Simulation summary

Q: What does r2SCAN give for the (110) surface of CuPdF4 (C2/m)?
A: The surface energy is 0.64 J/m2.

Q: What does strained cells' levels (r2SCAN, without spin-orbit coupling) give for BiSe₂ (bismuth diselenide) (C2/m, #12)?
A: The hole deformation potential is 2.1 eV.

Q: What does r2SCAN give for Na₂TeO₃ (sodium tellurite) (P2₁/c, #14)?
A: The highest principal lattice thermal conductivity (LTC) at 300 K from an r2SCAN phonon BTE calculation is 1.96 W/m-K.

Task: estimate the HSE06 result for MgAg₂O₄ (I4₁/amd, #141).
Answer: HSE06 lattice thermal conductivity in the a direction at 300 K from the phonon BTE 35.74 W/m-K, lattice thermal conductivity κb at 300 K from HSE06 BTE calculations 35.74 W/m-K, HSE06 κph(300 K) along the crystallographic c axis from the Peierls–Boltzmann equation 4.90 W/m-K, phonon mean free path at 50% cumulative lattice thermal conductivity at 300 K (BTE, HSE06) 68.2 nm, orientation-averaged phonon thermal conductivity at 300 K excluding phonon-isotope scattering (BTE with the HSE06 hybrid functional) 25.93 W/m-K and Γ_4ph/Γ_total of heat-carrying modes (300 K, BTE, HSE06) 7.6 %

Task: estimate the HSE06 result for HgBa₂O₃ (R-3m, #166).
Answer: cell volume per atom 22.7 Å3/atom

Q: What does HSE06+D3 give for AgCuMgSiTe4 (I-4)?
A: The computed min. direct gap is 1.67 eV and the mass density is 5.44 g/cm3.

Q: What does Boltzmann equation in the hybrid HSE06 give for AlGd₃O (Pm-3m, #221) (remark: without scattering by electrons or spins, k-mesh untested; metallic, and in good metals electrons carry most of the heat; the lattice part leaves out scattering by electrons, so may be too high)?
A: The ratio of maximum to minimum directional lattice thermal conductivity at 300 K from the Boltzmann transport equation with HSE06 is 1.00, the HSE06 Boltzmann-transport lattice thermal conductivity κl along the poorest-conducting direction at 300 K is 7.32 W/m-K and the HSE06 lattice thermal conductivity κ_lat at 300 K, averaged over x, y and z is 7.32 W/m-K.

Task: estimate the r2SCAN+rVV10 result for Cd₃SeS₂ (Cmc2₁, #36).
Answer: E_f -0.76 eV/atom

Task: estimate the PBE0 result for BaRb₂O₂ (P2₁/c, #14).
Answer: E_f -1.56 eV/atom

Task: estimate the Boltzmann equation in r2SCAN result for Ag₂GeO₃ (silver metagermanate) (P2₁2₁2₁, #19).
Answer: Wigner coherence term as a fraction of the total lattice thermal conductivity at 300 K (r2SCAN, Boltzmann transport) 27.75 %, κL,max/κL,min at 300 K (r2SCAN, BTE) 1.37, 300 K lattice thermal conductivity (LTC) in the lowest-κ direction from r2SCAN Boltzmann transport calculations 1.15 W/m-K, average relative linewidth ⟨Γ/ω⟩ at 300 K from the r2SCAN phonon Boltzmann equation 4.16 % and lattice thermal conductivity (κxx + κyy + κzz)/3 at 300 K (r2SCAN, BTE) 1.37 W/m-K

Task: estimate the r2SCAN result for NiY₄S₃ (P2/c, #13).
Answer: rigidity modulus 47 GPa and Young's modulus (Y) 119 GPa

Task: estimate the r2SCAN0 result for ZnBa₂TeO₆ (Fm-3m, #225).
Answer: E_f -2.23 eV/atom

Q: What does r2SCAN0 give for pyrochlore dysprosium titanate (remark: without LO-TO splitting)?
A: The maximum zone-center phonon frequency (no LO-TO splitting) is 822 cm-1.

Task: estimate the r2SCAN+rVV10 result for dimorphite (tetraarsenic trisulfide).
Answer: cell volume per atom 26.5 Å3/atom
When it is measured, the volume is 26.28 Å³/atom (diffraction).

Task: estimate the Meep, on r2SCAN+U with the gap of HSE06 result for Ni₂GeO₄ (nickel germanate) (Fd-3m, #227).
Answer: wire-grid extinction ratio (ER) at λ = 365 nm 0.0 dB and 365 nm transmittance as a wire-grid polarizer 96 %

Task: estimate the r2SCAN result for a (102)-oriented surface of CaGa₂O₄ (calcium gallate) (P2₁/m, #11).
Answer: surface energy 1.09 J/m2

Q: What does r2SCAN give for Tl₃Yb (Pm-3m, #221)?
A: The magnetic moment per atom is 0.00 μB/atom.

Task: estimate the PBE0 result for PbCs₆F₈ (R-3, #148).
Answer: cell volume per atom 25.9 Å3/atom

Task: estimate the r2SCAN result for NaCaYMoO6 (P21) (no spin).
Answer: computed E_gap 3.04 eV

Task: estimate the r2SCAN+U result for Ni11NbO8(BO3)4 (Pm) (remark: the magnetic order is undecided).
Answer: magnetic moment per atom 0.26 μB/atom

Q: What does phonons alone in r2SCAN, at 300 K give for Sc4GaO (Cmcm)?
A: The electron MFP at 300 K (r²SCAN, incl. SOC correction if any) is 2.7 nm and the r2SCAN electron-phonon resistivity at 300 K, SOC-corrected where applicable is 99.39 μΩ-cm.

Task: estimate the Boltzmann equation in r2SCAN result for pyrochlore lanthanum zirconate.
Answer: Wigner coherence term as a fraction of the total lattice thermal conductivity at 300 K (r2SCAN, Boltzmann transport) 22.91 %, κL,max/κL,min at 300 K (r2SCAN, BTE) 1.00, 300 K lattice thermal conductivity (LTC) in the lowest-κ direction from r2SCAN Boltzmann transport calculations 2.44 W/m-K, mean fractional phonon linewidth ⟨Γ/ω⟩ at T = 300 K from r²SCAN 4.5 % and lattice thermal conductivity (κxx + κyy + κzz)/3 at 300 K (r2SCAN, BTE) 2.44 W/m-K
Experimentally, La2Zr2O7 (Fd-3m) has a thermal conductivity of 1.5 W/(m K).

Q: What does G₀W₀@r2SCAN (with r2SCAN's spin-orbit coupling added) give for CaZr(BO₃)₂ (calcium zirconium borate) (R-3, #148)?
A: The minimum vertical band gap from one-shot GW with spin-orbit coupling is 7.48 eV and the computed direct QP gap minus fundamental QP gap (G_0W_0, SOC included) is 0.00 eV.

Q: What does r2SCAN give for Al₃Cr (Pm-3m, #221)?
A: The rigidity modulus is 78 GPa and the Young's modulus (Y) is 188 GPa.

Task: estimate the r2SCAN+rVV10 result for the (11-20) surface of Cd2TeS (R3m).
Answer: VBM depth below vacuum 5.53 eV

Q: What does PBEsol give for HfPd5 (Cmmm)?
A: The electrical resistivity at 300 K is 7.0 μΩ-cm.

Q: What does r2SCAN give for Ti8C3N2 (C2/m)?
A: The cell volume per atom is 12.0 Å3/atom.

Task: estimate the r2SCAN+rVV10 result for a (312)-oriented surface of Cd₅Na₇ (C2/m, #12).
Answer: surface energy 0.46 J/m2

Q: What does perturbation theory (r2SCAN) give for Pb2SnO4 (P42/mbc)?
A: The ε_inf specified in the AMSET settings is 4.8.

Q: What does a thermal average over PBEsol's bands (fitted to HSE06's, with spin-orbit coupling) give for NaCl-type strontium oxide?
A: The conductivity effective mass of holes from the HSE06 band structure is 1.671 m0.

Task: estimate the r2SCAN+D4 result for a (021)-oriented surface of Cu₂SiSe₃ (Cc, #9) (remark: may be polar).
Answer: surface energy 0.56 J/m2

Q: What does r2SCAN give for InAuZr (F-43m, #216)?
A: The computed min. direct gap is 0.77 eV.